| compound | space group | case | theory | remark | mean atomic volume [Å³/atom] | expt. |
|---|---|---|---|---|---|---|
| ZnMgO2 | Pmn21 | +1.6% biaxial strain in the (001) plane | AM05 | - | 12.1 | - |
| HgMgSe2 | R3m | +1% biaxial strain in the (10-10) plane | PET-OMat-S (machine-learned potential) | - | 29.1 | - |
| Cu2CdTiTe4 | I-42m | -1% uniaxial strain along [110] | GGA-PBEsol | - | 28.7 | - |
| VLi4H4 | I4/m | - | GGA-PBEsol | not the ground state | 9.4 | - |
| wurtzite InAs | P63mc | - | GFN1-xTB (tight binding) | - | 28.1 | InAs (F-43m): volume 27.79 Å³/atom (diffraction) |
| Sn2CdMgO4 | Pm | at 4 GPa | PBE+D3(BJ) | - | 15.4 | - |
| InSc2N3 | P-3m1 | +2.4% biaxial strain in the (0001) plane | GGA-PBE | - | 12.4 | - |
| ScBN2 | Cm | +2.4% biaxial strain in the (100) plane | MACE-MPA-0 (machine-learned potential) | - | 10.0 | - |
| indium mononitride | F-43m | at 4.5 GPa | PET-OMAD-S (machine-learned potential) | - | 15.1 | InN (P63mc) at ambient pressure: volume 15.39 Å³/atom (diffraction) |
| Bi4Mn2CaSr | P4mm | -1.2% uniaxial strain along [100] | GGA-PBEsol | not the ground state | 27.2 | - |
| gallium monophosphide | R-3m | - | PBE+D3(BJ) | - | 20.4 | GaP (F-43m): volume 20.24 Å³/atom (diffraction) |
| Zn2Mn3Cr3C2 | P4mm | - | GGA-PBE | - | 11.6 | - |
| AuRbSe | Cmcm | +2.4% biaxial strain in the (100) plane | GGA-PBEsol | - | 33.5 | unstrained AuRbSe (Cmcm): volume 31.76 Å³/atom (diffraction) |
| Mn2La2O3Se2 | I4/mmm | -2% uniaxial strain along [100] | MACE-MPA-0 (machine-learned potential) | - | 18.6 | - |
| ZrTi2Sr3O9 | P4/mmm | - | GGA-PBE | - | 13.0 | - |
| antiperovskite Sc3InB | Pm-3m | at 3 GPa | LDA | - | 18.7 | Sc3InB (Pm-3m) at ambient pressure: volume 18.96 Å³/atom (diffraction) |